Ru3Al5 [I4mm, #107] / r2SCAN / density of states within about 0.2 eV of the Fermi level 0.330 states/eV per atom
CoNiAgIr [Pmm2, #25], +0.5% uniaxial strain along [010] / SevenNet-l3i5 (machine-learned potential) / lowest optical phonon at the zone centre (negative if imaginary) 64.73 cm⁻¹
MgAs2 [I4_122, #98] / r²SCAN+rVV10 / energy of formation -0.41 eV per atom
Ag4TiTe4 [I-42m, #121] / PBEsol / lowest optical phonon at the zone centre (negative if imaginary) 34.63 cm⁻¹
Sc2SeTe2 [R-3m, #166] / optPBE-vdW / bulk modulus 27 GPa
FeNi4 [Immm, #71], +3% biaxial strain in the (100) plane / r2SCAN / lowest optical phonon at the zone centre (negative if imaginary) 114.9 cm⁻¹
Pb2CdS2Se [Cm, #8], +2% biaxial strain in the (001) plane / r2SCAN / longest distance from Pb to its first shell of neighbours 3.437 Å / strain normal to the (001) plane -2.034 %
YSc2InN4 [Cmmm, #65], +1% biaxial strain in the (001) plane / PET-OMAD-S (machine-learned potential) / energy relative to the unstrained cell 2.910 meV/atom / mean in-plane stress, positive in tension 3.724 GPa
Sr2AgGa [Amm2, #38] / BEEF-vdW (remark: doubtful: it relaxed to a cell whose proportions differ from the given one's by over 8%) / volume 32.8 Å³ per atom
ZnGeTe2 [R3m] / r²SCAN+rVV10 / energy of formation -0.22 eV per atom
CdCoCu4O6 [Pmm2, #25] / PBEsol (remark: not the ground state) / longitudinal speed of sound in a polycrystal 4.339 km/s / transverse speed of sound in a polycrystal 2.069 km/s / elastic Debye temperature 313.1 K
Sb2O2S [P2_1/m, #11] / rVV10 / energy of formation -0.98 eV per atom
Mn6Bi3SeS2 [C2/m, #12] / PBEsol / density of states within about 0.4 eV of the Fermi level 0.638 states/eV per atom / spin polarisation near the Fermi level -18.46 % / shear modulus (Hill average) 37.54 GPa / Young's modulus (Hill average) 94.97 GPa / highest zone-centre vibration of the computed cell 330.1 cm⁻¹ / largest spin moment on one atom 3.305 μB
MgAg2HfTe4 [I-42m, #121] / r2SCAN / static permittivity 9.7
Ca8AgAu3 [P422] / PBEsol / bulk modulus 37 GPa
Hf2VCN2 [Imm2] / rMS-RPBEl (remark: not the ground state; doubtful) / density of states within about 0.2 eV of the Fermi level 0.474 states/eV per atom
manganese telluride (MnTe) [Cmc2_1, #36], +1.6% uniaxial strain along [100] / MACE-MPA-0 (machine-learned potential) / volume 33.5 Å³ per atom [expt.: unstrained MnTe (P63/mmc): volume = 25.70 Å³/atom (300 K, diffraction)]
CaIn2SnO6 [R3, #146], at 12 GPa / r2SCAN / volume 12.2 Å³ per atom
FeB-type titanium monosilicide / PBEsol+DMFT / largest lasting moment of a d shell in the paramagnet 0.096 μB / largest instantaneous moment of a d shell 1.638 μB / mass enhancement of the quasiparticles 1.137
WIr4Al3 [P4/mmm, #123] / PBEsol / resistivity at 300 K 10.8 μΩ cm
Zn2Sn2As3Sb [C2], -2.4% biaxial strain in the (001) plane / PBEsol / lowest optical phonon at the zone centre (negative if imaginary) 48.70 cm⁻¹
ε-InSe [P-6m2], -1% uniaxial strain along [0001] / r²SCAN+D3(BJ) (remark: without LO-TO splitting) / top optical phonon 229 cm⁻¹ [expt.: unstrained InSe (P-6m2): highest zone-centre phonon = 226 cm⁻¹ (Raman scattering)]
SrB2HfO6 [R-3c, #167] / r2SCAN (remark: without LO-TO splitting) / top optical phonon 1256 cm⁻¹
Sr2PtAl [R3m, #160], +2% uniaxial strain along [11-20], other dimensions held / r²SCAN+SOC / density of states within about 0.2 eV of the Fermi level 0.784 states/eV per atom / mean Fermi velocity 4.255 10⁵ m/s